## ordered Ba0.5Sr0.5I2 (R-3m, #166)
HSE12 results
volume per atom: 45.3 Å3/atom

## scandium(III) selenide (Sc2Se3) (C2/m, #12)
PET-OMat-S (machine-learned potential) results
volume per atom: 24.4 Å3/atom

## MgScZn4 (Pmmm)
GGA-PBEsol results
volume per atom: 16.5 Å3/atom

## Ca2MgAu (Cmmm, #65)
PET-OMAD-S (machine-learned potential) results
volume per atom: 26.1 Å3/atom

## Pd2AuIn (P4/mmm, #123)
PET-OMat-S (machine-learned potential) results
volume per atom: 17.1 Å3/atom

## CaCdOTe (P63mc)
HSE results
volume per atom: 23.9 Å3/atom

## ScAg3As2O8 (C2/m, #12), at 6 GPa
GGA-PBEsol results
volume per atom: 12.5 Å3/atom

## PtAu2 (P-3m1, #164)
GGA-PBEsol results
volume per atom: 16.3 Å3/atom

## HfIn2Al (I-4m2, #119)
GGA-PBEsol results
volume per atom: 20.0 Å3/atom

## K2SrMgBi2 (P-4m2, #115)
PBE0 results
volume per atom: 39.5 Å3/atom

## KAsF4 (C2), +1.5% biaxial strain in the (001) plane
PET-MAD-S 1.6 (machine-learned potential) results
volume per atom: 17.2 Å3/atom

## VMoSi4 (C2/m, #12)
GGA-PBEsol results
volume per atom: 12.9 Å3/atom

## Ba2VO4 (I4/mmm)
HSE03 results
volume per atom: 15.1 Å3/atom

## NbVO5 (Pmn2_1, #31), (001)-plane biaxial strain: +1.6%
GGA-PBEsol results
volume per atom: 13.2 Å3/atom

## ordered NbHfGe0.5Si0.5 (P4mm, #99)
r2SCAN+SOC results
volume per atom: 17.8 Å3/atom

## NbVPd2 (P4/mmm, #123)
rMS-RPBEl results
volume per atom: 15.0 Å3/atom

## Ag2ZnCl4 (I-42m, #121)
GGA-PBEsol results
volume per atom: 26.5 Å3/atom

## MoRu4Co (R3), -0.8% biaxial strain in the (0001) plane
r2SCAN+rVV10 results
volume per atom: 13.1 Å3/atom

## ZnInGaTe2Se2 (C2, #5)
GGA-PBEsol results
volume per atom: 28.2 Å3/atom

## BaMg2SeS2 (Immm, #71)
GGA-PBEsol results
volume per atom: 23.5 Å3/atom

## SnVS4 (R3m, #160)
r2SCAN+rVV10 results
volume per atom: 20.1 Å3/atom

## titanium(IV) sulfide (TiS2) (C2/m, #12)
optB88-vdW results
volume per atom: 19.2 Å3/atom
measured: TiS2 (P-3m1): volume 19.14 Å³/atom (diffraction)

## CaLaCeZn (I4/mmm, #139)
GGA-PBEsol results
volume per atom: 30.2 Å3/atom

## ordered YHf0.75Zr0.25Bi (C2/m, #12)
r²SCAN results
volume per atom: 26.3 Å3/atom